First-principles data

K2PtF6 in P-3m1, (10-10) surface, 20.4 Å film
functional: HSE06@PBE
calculated lowest direct band-gap energy E_dir: 4.603 eV

(001)-oriented rocksalt AgCl surface in Fm-3m, No. 225, 8.4 Å thick film
functional: PBE+D3
calculated lowest direct band-gap energy E_dir: 2.499 eV
observed: bulk AgCl (Fm-3m): smallest direct gap 5.1 eV (roughly, at an unstated temperature, from the absorption edge)

ZnSe in P4/nmm
functional: HSE06@PBE
calculated lowest direct band-gap energy E_dir: 2.476 eV
observed: ZnSe (F-43m): band gap 2.8 eV (bulk)

wurtzite CdS in P63mc, (10-10) surface, 14.3 Å film
functional: PBE0@PBE
calculated lowest direct band-gap energy E_dir: 2.989 eV
observed: bulk CdS (wurtzite, P63mc): band gap 2.42 eV (at Γ)

W3S5Se in Cm
functional: HSE06@PBE
calculated lowest direct band-gap energy E_dir: 2.297 eV

SnSi3 in P-3m1, No. 164
functional: HSE03
calculated lowest direct band-gap energy E_dir: 0.332 eV

SnAsSe3 in R-3, No. 148, 2D slab, 2 layers thick
functional: rev-vdW-DF2
calculated lowest direct band-gap energy E_dir: 0.576 eV

(100)-oriented Cd5S2Se2Te surface in I-4m2, No. 119, 8.6 Å thick film
functional: DFT-PBE
calculated lowest direct band-gap energy E_dir: 1.302 eV

(11-20)-oriented Zn3SSeTe surface in P3m1, No. 156, 8.1 Å thick film
functional: PBE+D3(BJ)
calculated lowest direct band-gap energy E_dir: 2.001 eV

SnSb2Se2Te2 in R3m, No. 160
functional: PBE+D3(BJ)
remark: doubtful: the gap is so narrow that the bands may be crossed or inverted
calculated lowest direct band-gap energy E_dir: 0.077 eV

Sb2SSeTe in R3m, No. 160, 2D slab, 3 layers thick
functional: HSE06@PBE
calculated lowest direct band-gap energy E_dir: 0.615 eV

Sc2AlN3, slab model of the (10-10) surface, ~8 Å slab cut parallel to the {211} planes of the cubic parent structure
functional: hybrid DFT (HSE06)
calculated lowest direct band-gap energy E_dir: 1.661 eV

(11-20)-oriented PbS surface in P63mc, No. 186, 8.2 Å thick film
functional: revPBE
calculated lowest direct band-gap energy E_dir: 1.541 eV
observed: bulk PbS (rocksalt, Fm-3m): smallest direct gap 0.41 eV (300 K, direct)

matlockite (PbFCl)
functional: hybrid DFT (HSE06)
calculated lowest direct band-gap energy E_dir: 4.628 eV
observed: band gap 5.2 eV (single crystal, reflection spectroscopy)

BiSb3Se2Te4 in Cm, (010) surface, 8.4 Å film
functional: DFT-PBEsol
calculated lowest direct band-gap energy E_dir: 0.800 eV

ZnSiN2 in R3m, (11-20) surface, 7.6 Å film
functional: HSE06@PBE
calculated lowest direct band-gap energy E_dir: 2.490 eV

(100)-oriented Pb2SnTiO6 surface in I4/m, No. 87, 11.4 Å thick film
functional: DFT (LDA)
calculated lowest direct band-gap energy E_dir: 2.060 eV

R8 Ge in R-3, (11-20) surface, 12.5 Å film, hydrogen-capped
functional: DFT-PBEsol
calculated lowest direct band-gap energy E_dir: 0.511 eV

orthorhombic Sb2Se3 in Pnma, sheet, 1 layer
functional: PBE0@PBE
calculated lowest direct band-gap energy E_dir: 2.008 eV
observed: bulk Sb2Se3 (orthorhombic, Pnma): smallest direct gap 1.17 eV (298 K)

rutile TiO2 in P42/mnm, (001) surface, 4.4 Å film
functional: hybrid DFT (HSE06)
calculated lowest direct band-gap energy E_dir: 3.083 eV
observed: bulk TiO2 (rutile, P42/mnm): smallest direct gap 3.2 eV

TiSn3S7Se in Cm, No. 8, 2D slab, 2 layers thick
functional: hybrid DFT (HSE06)
calculated lowest direct band-gap energy E_dir: 1.317 eV

Ge4H, 2D slab, outermost H replaced by Br
functional: hybrid DFT (HSE06)
calculated lowest direct band-gap energy E_dir: 0.674 eV

BaTeS2 in P-421m, No. 113
functional: PW91
calculated lowest direct band-gap energy E_dir: 1.199 eV

GeS in R3m, No. 160
functional: HSEsol
remark: doubtful: the gap is so narrow that the bands may be crossed or inverted
calculated lowest direct band-gap energy E_dir: 0.147 eV
observed: GeS (Pnma): smallest direct gap 1.6 eV (single crystal, room-temperature absorption)